Computed values

Within EAM (force field), tetragonal Fe$_9$Pt$_2$Pd (P4/mmm) (biaxial ε$_∥$ = +3%, (100) plane) is found to have a total energy per atom referenced to zero strain of 0.705 meV atom⁻¹ and an average in-plane stress (tensile positive) of -2.179 GPa. Within GGA-PBE, monoclinic MgHgO$_2$ (Cm) is found to have a cell volume per atom of 15.0 Å3/atom. Within GGA-PBEsol, TiNiSi2 (P4/mmm) is found to have a cell volume per atom of 12.4 Å3/atom. beta-indium monoselenide (P6$_3$/mmc) was studied in LDA, where its calculated lowest direct bandgap equals 0.278 eV. Experimentally, InSe (P63/mmc) has a band gap of 1.34 eV (single crystal, 17 K, optical absorption edge). Within rVV10, monoclinic Ti$_3$NbO$_8$ (P2/m) (biaxial ε$_∥$ = -3%, (100) plane) is found to have a total energy per atom referenced to zero strain of 15.78 meV atom⁻¹ and an average in-plane stress (tensile positive) of -8.143 GPa. PbSi3 (R3m) was studied in GGA-PBEsol, where its density of states within about 0.2 eV of the Fermi energy equals 0.122 states/eV per atom. Within GGA-PBE, TiSi2O6 (C222) (-3% biaxial strain in the (001) plane) is found to have a longest Ti bond length in the first coordination shell of 1.807 angstrom and a strain component in the direction normal to (001) of 3.637 %. InAlO3 (Cm) (-0.75% uniaxial strain along [001]) was studied in GGA-PBE, where its CBM effective mass equals 0.26 m₀. Within RPBE, RbYCr2O6 (P4/mmm) (-3.6% uniaxial strain along [100]) is found to have a DOS at the Fermi level of 0.483 states/eV per atom, a spin polarisation near the Fermi level of 100 % and a largest atomic spin magnetic moment of 1.901 μB. TiIrAl (P3m1) was studied in GGA-PBE, where its Θ$_D$ (elastic) equals 318.0 K. BeAl2P2S (P-6m2) (on the lattice of BeSc2P2S) was studied in rSCAN (remark: doubtful), where its hole effective mass (harmonic mean over directions) equals 0.432 m₀. Within GFN1-xTB (tight binding), titanium nitride (TiN) (biaxial ε$_∥$ = -3%, (001) plane) (remark: without LO-TO splitting) is found to have a highest-frequency Γ mode without LO–TO splitting of 367 cm^-1. Within WC, cinnabar mercury telluride (remark: doubtful: it includes the strain energy of another functional's geometry) is found to have a relative energy vs. the P3221 polymorph of -0.40 meV atom⁻¹. rhombohedral Mg$_2$AsCl (R3m) (under uniaxial strain of +0.75% in the [0001] direction) was studied in PET-OMAD-S+D3(BJ) (machine-learned potential) (remark: doubtful: it relaxed to a cell whose proportions differ from the given one's by over 8%), where its cell volume per atom equals 24.3 Å3/atom. Within GFN1-xTB (tight binding), wurtzite aluminum arsenide (biaxial ε$_∥$ = +3%, (0001) plane) is found to have a lowest ω$_{opt}$(Γ) (< 0 if imaginary) of 44.68 cm^-1. rhombohedral MoSn$_3$S$_8$ (R-3m) was studied in r2SCAN+rVV10 (remark: doubtful: it includes the strain energy of another functional's geometry), where its E$_f$ equals -0.55 eV per atom. Within PET-MAD-S 1.6 (machine-learned potential), monoclinic Sn$_7$Si$_5$ (C2) is found to have a Θ$_D$ (elastic) of 271.3 K. Within GGA-PBE, ZrTi2Mo2N5 (C2/m) (-2% biaxial strain in the (001) plane) is found to have a density of states within about 0.2 eV of the Fermi energy of 0.448 states/eV per atom, a total energy per atom referenced to zero strain of 16.05 meV atom⁻¹ and an average in-plane stress (tensile positive) of -12.60 GPa. Within PET-MAD-S 1.6 (machine-learned potential), tetragonal W$_2$AuAl$_5$ (P4/mmm) is found to have a cell volume per atom of 15.3 Å3/atom. Within GGA-PBEsol, Cu<sub>2</sub>CeSiGe (I4mm, tetragonal) (+1.6% isotropic strain within the (100) plane) (remark: doubtful) is found to have a density of states within about 0.2 eV of the Fermi energy of 1.137 states/eV per atom, a spin polarisation near the Fermi level of 57.46 % and a total energy per atom referenced to zero strain of 6.431 meV atom⁻¹. Within B3PW91, trigonal CdZnSeTe (P3m1) is found to have a calculated lowest direct bandgap of 0.960 eV. Within MACE-MPA-0 (machine-learned potential), CuNbO3 (R-3c) is found to have a bulk modulus B of 193 GPa. Within GGA-PBE, W2MoS6O3 (Cmmm) is found to have a cell volume per atom of 23.2 Å3/atom. Within LDA, rhombohedral Mg$_2$Ni$_3$Ga (R-3m) is found to have a cell volume per atom of 13.0 Å3/atom. Within GGA-PBEsol, tetragonal Na$_2$CaOF$_2$ (P4/mmm) (biaxial ε$_∥$ = +0.5%, (001) plane) (remark: without LO-TO splitting) is found to have a highest-frequency Γ mode without LO–TO splitting of 402 cm^-1. Within GFN1-xTB (tight binding), trigonal NbMoS$_3$Se (P3m1) (at 1 GPa) (remark: doubtful: it relaxed to a cell whose proportions differ from the given one's by over 8%) is found to have a calculated bandgap energy of 0.00 eV. Within WC, CoAg (R-3m) (no spin) is found to have a relative energy (reference: run with ferromagnetic initial moments) of 330.1 meV per Co atom. Within PET-OMat-S (machine-learned potential), c-boron phosphide (under uniaxial strain of -4.5% in the [111] direction) is found to have a total energy per atom referenced to zero strain of 29.76 meV atom⁻¹ and a stress along the uniaxial loading direction (positive for tension) of -18.35 GPa. tetragonal AuZn$_2$InSe$_4$ (I-42m) was studied in PET-OMAD-S (machine-learned potential), where its cell volume per atom equals 24.6 Å3/atom. rhombohedral cadmium chloride (CdCl$_2$) (R-3m) (biaxial ε$_∥$ = +1%, (0001) plane) was studied in PBE+D3, where its calculated bandgap energy equals 3.26 eV. Experiment gives unstrained CdCl2 (R-3m) a band gap of 6.4 eV (single crystal, near-normal-incidence reflectance). cubic RuMo$_2$Al (Fm-3m) was studied in MACE-MPA-0 (machine-learned potential) (remark: without LO-TO splitting), where its highest-frequency Γ mode without LO–TO splitting equals 306 cm^-1. Within optB88-vdW, trigonal Ge$_2$SbInTe$_5$ (P3m1) (using the Ge$_2$SbGaTe$_5$ cell parameters) (remark: doubtful: the gap is so narrow that the bands may be crossed or inverted) is found to have a calculated bandgap energy of 0.07 eV.